Calculated properties

PET-OMat-S+D3(BJ) (machine-learned potential) run on Mg2In2S3Te2 (P-3m1) finished: volume = 25.6 Å³/atom
LDA run on tetragonal Fe4AlSi3 (P4/mmm) finished: density of states within about 0.2 eV of the Fermi energy = 0.448 states/eV per atom
PBEsol run on monoclinic Pb3Ti2SnO9 (Cm), -4.5% uniaxial strain along [001] finished: me* = 1.33 m_0
r2SCAN run on orthorhombic MgIrSn2 (Cmcm), -1.5% uniaxial strain along [001] finished: cell parameter a = 4.116 Å, unit-cell edge length b = 9.873 Å, lattice constant c = 7.996 Å, mass density = 9.279 g/cm³, mean nearest-neighbour (NN) spacing = 2.747 Å, shortest Ir–X distance (X in the first shell) = 2.728 Å
r2SCAN+SOC run on rhombohedral BaZrN2 (R-3m) finished: calculated band gap Eg = 0.00 eV [measured: BaZrN2 (P4/nmm): band gap = 1.97 eV (polycrystal, optical absorption edge)]
r2SCAN run on monoclinic Mg2ScMoO6 (C2/m) finished: volume = 11.0 Å³/atom
HSE06 run on monoclinic CaCoS2O8 (C2/m), +1% uniaxial strain along [100] finished: net magnetic moment μ = 0.25 μ_B/atom
PBEsol run on monoclinic SrCaIrGaO6 (Cm), +2% uniaxial strain along [001] (remark: doubtful: two programs disagree under PBEsol) finished: density of states within about 0.2 eV of the Fermi energy = 0.518 states/eV per atom, spin polarization P close to the Fermi level = -34.54 %
r2SCAN run on FeB-type MnB (Pnma), +1.5% uniaxial strain along [010] finished: density of states within about 0.2 eV of the Fermi energy = 0.207 states/eV per atom, spin polarization P close to the Fermi level = -1.81 %, maximum spin magnetic moment on a single atom = 2.165 μ_B
vdW-DF3-opt1 run on tetragonal InGa2 (I4/mmm), on the lattice of InSn2 finished: density of states within about 0.2 eV of the Fermi energy = 0.535 states/eV per atom, average Fermi velocity = 8.732 10⁵ m/s
HSE06 run on FeSi (Pm-3m), -1.5% uniaxial strain along [001], other dimensions held finished: calculated band gap Eg = 0.00 eV [measured: unstrained FeSi (ε, B20, P213): band gap = 0.06 eV]
HSE06 run on monoclinic FePSe4 (C2/m) finished: net magnetic moment μ = 0.17 μ_B/atom